HSE03 run on cesium tin(IV) iodide (Cs2SnI6) in Fm-3m finished: computed band gap = 0.54 eV
LDA run on Fe2STe in P21/m finished: computed band gap = 0.00 eV
r2SCAN run on L12 Fe3Pd in Pm-3m, (111) surface, 8.6 Å film finished: computed band gap = 0.00 eV
PBE run on (100) cristobalite-type germanium dioxide surface in P41212, 10.0 Å thick layer finished: computed band gap = 2.76 eV [lab value: bulk GeO2 (rutile, P42/mnm): band gap 4.68 eV]
PBE0 run on ordered Zn0.25Cd0.75O in P-43m finished: computed band gap = 1.88 eV [lab value: Zn0.25Cd0.75O (alloy, Fm-3m): optical gap 2.8 eV]
PBE0@PBE run on rock salt magnesium selenide in Fm-3m finished: computed band gap = 3.34 eV [lab value: MgSe (zincblende, F-43m): band gap 4.0 eV]
PBEsol run on GaAl3Sb2As2 in Pm finished: computed band gap = 0.30 eV
HSE06@PBE run on (10-10) KAgBr2 surface in P-3m1, 3.7 Å thick layer finished: computed band gap = 3.59 eV
HSE06 run on (0001) beta-silicon nitride surface, 4.4 Å thick layer finished: computed band gap = 2.47 eV [lab value: bulk Si3N4 (amorphous): band gap 5.0 eV (approximate value)]
r2SCAN run on spinel magnesium gallate in Fd-3m finished: computed band gap = 3.73 eV
RPBE run on Zr3Te2S in R32 finished: computed band gap = 0.00 eV
PBEsol run on wurtzite AlAs in P63mc, (10-10) surface, 17.4 Å film finished: computed band gap = 1.47 eV [lab value: bulk AlAs (F-43m): band gap 2.16 eV (298 K)]
PBEsol run on NaLi3F4 in Pm-3m finished: computed band gap = 7.77 eV
HSE06@PBE run on lithium metagermanate (Li2GeO3) in Cmc21, (100) face, 4.8 Å thick layer finished: computed band gap = 5.47 eV [lab value: bulk Li2GeO3 (Cmc21): optical gap 6.0 eV]
HSE06@PBE run on PbFBr in P4/nmm finished: computed band gap = 3.45 eV
PBE run on (001) MnAu2 surface in I4/mmm, 8.6 Å thick layer finished: computed band gap = 0.00 eV